DFT results

HSE06@PBE run on In₃P₂As in P3m1 finished: calculated band gap = 0.89 eV
HSE06 run on Bi₆Te₅SSe₃, two-dimensional (2D) nanosheet finished: calculated band gap = 1.45 eV
PBEsol run on ordered Ge₀.₇₅Si₀.₂₅ in Imm2, (010)-oriented surface, H-terminated 19.6 Å slab finished: calculated band gap = 0.21 eV
r2SCAN run on ordered Mg₀.₅Zn₀.₅O in R-3m, (10-10)-oriented surface, t_film = 5.2 Å finished: calculated band gap = 1.03 eV; vs expt.: Mg0.5Zn0.5O (alloy, P63mc): band gap = 4.5 eV (film)
HSE06@PBE run on Ga₃AlIn₂N₆ in P31m, (10-10)-oriented surface, t_film = 4.9 Å finished: calculated band gap = 1.86 eV
HSE06 run on B₂NP in R3m finished: calculated band gap = 1.15 eV
PBEsol run on TaInS₂ in P-6m2, (11-20)-oriented surface, t_film = 9.8 Å finished: calculated band gap = 0.00 eV
revPBE run on Fe2TeO6 in P42/mnm finished: calculated band gap = 0.00 eV
HSE06@PBE run on AlBNP in P3m1, (11-20) surface, 6.3 Å film finished: calculated band gap = 2.72 eV
PBE run on ordered GeS₀.₅Te₀.₅ in Cm, (010)-oriented surface, t_film = 12.1 Å finished: calculated band gap = 0.93 eV
PBEsol run on HfO2, (100) film, about 10 Å thick finished: calculated band gap = 4.17 eV
r2SCAN run on alpha-quartz SiO2 in P3221, (0001) surface, 5.5 Å film finished: calculated band gap = 4.22 eV; vs expt.: bulk SiO2 (quartz, P3121): band gap = 9.0 eV (approximate)
PBE0@PBE run on NaCl-type barium telluride finished: calculated band gap = 2.85 eV
HSE06@PBE run on monoclinic GaAlO₃ in C2/m, (100)-oriented surface, t_film = 11.8 Å finished: calculated band gap = 5.07 eV; vs expt.: GaAlO3 (alloy, R-3c): band gap = 6.45 eV (film, XPS energy-loss onset)
LAK run on ordered Sc₀.₅Al₀.₅N in C2/m, (010)-oriented surface, t_film = 7.6 Å finished: calculated band gap = 1.14 eV
HSE06 run on Ti₂N₂O in Cmc2₁ finished: calculated band gap = 3.17 eV
RPBE run on antifluorite lithium selenide in Fm-3m, (110)-oriented surface, t_film = 17.0 Å finished: calculated band gap = 3.44 eV
GLLB-SC run on rock-salt PbS in Fm-3m finished: calculated band gap = 0.77 eV; vs expt.: band gap = 0.4 eV (298 K)
PBE0@PBE run on Sn₃Ge₅S₄Se₄ in Pm finished: calculated band gap = 1.83 eV
r2SCAN run on L11 PtCu in R-3m, (11-20)-oriented surface, t_film = 5.5 Å finished: calculated band gap = 0.00 eV
PBEsol run on calcium fluoride in Pnma, (001)-oriented surface, t_film = 7.0 Å finished: calculated band gap = 6.83 eV; vs expt.: bulk CaF2 (fluorite, Fm-3m): band gap = 12.0 eV
PBEsol run on NaLiAsPN₄ in I-4 finished: calculated band gap = 3.90 eV
HSE06@PBE run on antimony telluride, two-dimensional (2D) nanosheet finished: calculated band gap = 1.14 eV
HSE06@PBE run on rhombohedral BiAlO₃ in R3c finished: calculated band gap = 4.23 eV
PBE+D3(BJ) run on GaAl4As5 in I-4 finished: calculated band gap = 1.53 eV
HSE06@PBE run on cubic BAs in F-43m, (110) surface, 20.4 Å film finished: calculated band gap = 1.07 eV; vs expt.: BAs (cubic, F-43m): band gap = 2.1 eV (single crystal, (110) face, approximate, interior of cleaved surface, p-type, possible tip-induced band bending, scanning tunnelling spectroscopy)
WC run on titanium monosilicide in Cmmm, (100)-oriented surface, t_film = 7.3 Å finished: calculated band gap = 0.00 eV; vs expt.: bulk TiSi (Pnma): band gap = 0 eV (metallic, no gap)
r2SCAN+D4 run on GdLi in Pm-3m, (110)-oriented surface, t_film = 5.2 Å finished: calculated band gap = 0.00 eV
PBE0 run on Cu3TaSe4 in P-43m finished: calculated band gap = 3.33 eV; vs expt.: band gap = 2.35 eV
HSE06 run on titanium dioxide (anatase) finished: calculated band gap = 3.61 eV; vs expt.: band gap = 3.2 eV (anatase, bulk)
HSE06 run on tin monosulfide, two-dimensional (2D) nanosheet finished: calculated band gap = 2.11 eV
HSE06@PBE run on Sn₂HfGeN₄ in Cm finished: calculated band gap = 1.67 eV